{"compound": "monoclinic ordered AgAlSe0.5S1.5", "space_group": "C2", "method": "r2SCAN+rVV10", "m_h* along the lightest direction [m_0]": 1.43, "hole effective mass in the heaviest direction [m_0]": 2.35, "depth of the highest opposite-spin valence state below the valence band maximum [eV]": 0.00, "vertical energy spacing from the valence band edge to the next band below [eV]": 0.46}
{"compound": "Fe7(BP4O16)(PO4)4", "space_group": "P1", "method": "r2SCAN+U", "crystallographic density D_x [g/cm^3]": 2.63, "formation energy with respect to competing phases [meV atom⁻¹]": 38}
{"compound": "tetragonal W2MnB2", "space_group": "P4/mbm", "experiment": "volume = 10.58 Å³/atom (diffraction)", "method": "DFT-r2SCAN", "volume [Å^3/atom]": 11}
{"compound": "orthorhombic Mg3Au2Ga3 (1 0 0) surface", "space_group": "Cmcm", "system": "slab: large", "method": "learned potential, on a structure that it relaxed and DFT didn't", "ΔE_Cl* (MLFF energy and relaxation, not DFT-relaxed) [eV]": -2.43, "OH adsorption energy from a machine learning potential (structure relaxed with that potential, not DFT) [eV]": -2.11, "MLIP-predicted ΔE_Cl* − ΔE_OH* on a structure relaxed with the MLIP only [eV]": -0.321}
{"compound": "scheelite CaCrO4", "experiment": "CaCrO4 (I41/amd): density = 3.12 g/cm³", "method": "DFT-r2SCAN", "crystallographic density D_x [g/cm^3]": 3.51, "formation energy with respect to competing phases [meV atom⁻¹]": 27, "energy of cohesion [eV/atom]": 5.31}
{"compound": "Lu2MnS4 thiospinel", "method": "DFT-r2SCAN", "formation energy per atom [eV/atom]": -2.0}
{"compound": "rhombohedral Zr2CN", "space_group": "R-3m", "system": "dilute Pb solute", "method": "DFT-r2SCAN", "enthalpy of solution of Pb [eV]": 5.13, "Pb dissolution enthalpy under solute-saturated conditions [eV]": 5.13, "Pb solute misfit volume ΔV [Å3]": 8.9}
{"compound": "rhombohedral Cs4MgF6", "space_group": "R-3c", "method": "r2SCAN+rVV10", "B_0 [GPa]": 30}